colinowensite (BaCuSi2O6): theory against experiment

### Volume
| source | value | notes |
|---|---|---|
| r2SCAN | 14.01 Å³/atom | calculated |
| r²SCAN+U | 14.02 Å³/atom | calculated |
| lab | 13.86 Å³/atom | diffraction |